Calculated properties

| Compound | Symmetry | Method | Average volume per atom [Å³ per atom] | lab value |
|---|---|---|---|---|
| monoclinic VCrF8 | C2/m | r²SCAN+U+rVV10 | 14 | - |
| monoclinic Au2O2F6 | C2 | r²SCAN+rVV10 | 15 | - |
| trigonal SbAsSe4 | P-3m1 | r²SCAN+rVV10 | 25 | - |
| triclinic SnCu2O4 | P-1 | r²SCAN+U | 12 | - |
| monoclinic Ni2Sb2Te5 | C2/m | r²SCAN+rVV10 | 26 | - |
| orthorhombic Ta3InN6 | Pbcm | r2SCAN | 13 | - |
| tetragonal Be2Co3Fe3 | P4mm | revTPSS | 10 | - |
| β-In2S3 | - | r²SCANh | 24 | volume = 23.49 Å³/atom (293 K, diffraction) |
| tetragonal MgNa2As2 | P4/mbm | r²SCAN+rVV10 | 22 | - |
| orthorhombic Cd2HgPt3 | Cmmm | r2SCAN | 17 | - |
| rhombohedral SnSr4Te4Se | R3m | HSE06+D3 | 33 | - |
| tetragonal ZnRhW2 | P4/nmm | r2SCAN | 15 | - |
| tetragonal Hg2Ag3LiGe2Te8 | P-4 | r²SCAN+rVV10 | 31 | - |
| monoclinic As2Se3 | C2/m | r²SCAN+D4 | 24 | volume = 23.13 Å³/atom (diffraction) |
| tetragonal Cu3LaSb2 | P4/nmm | r²SCAN+rVV10 | 20 | - |
| orthorhombic HfGeS3 | Pnma | vdW-DF-cx | 22 | - |
| hexagonal Co12Ce2P7 | P-6 | r2SCAN | 12 | - |
| ThCr2Si2-type SrCo2Si2 | I4/mmm | r2SCAN | 17 | - |
| triclinic MnAcN2 | P1 | r2SCAN | 16 | - |
| triclinic PrB2O4Cl | P-1 | r²SCAN+rVV10 | 13 | volume = 13.12 Å³/atom (diffraction) |
| trigonal AlScPdTe5 | P-3m1 | r²SCAN+rVV10 | 29 | - |
| PdSi6 | C2/m | r2SCAN | 19 | - |
| SrCuScF6 | P21 | r2SCAN | 14 | - |
| orthorhombic Sr2ZnO6Se | P2_12_12_1 | r2SCAN | 16 | - |
| cubic Al2Ti3O | P4_132 | r2SCAN | 14 | - |
| monoclinic Sn5In2V3 | C2/m | r2SCAN | 22 | - |
| Ti3W4B8 | Immm | r2SCAN | 10 | - |
| trigonal Al2Fe4O9 | P-3c1 | HSE06 | 10 | - |
| Cd2Ti4N3 | R-3m | r2SCAN | 13 | - |
| orthorhombic MoGa2O6 | Cmc2_1 | r2SCAN | 14 | - |
| orthorhombic Fe2Pb2O5 | Ima2 | r²SCAN+U | 14 | - |
| Hf3BC2 | Cmcm | revTPSS | 13 | - |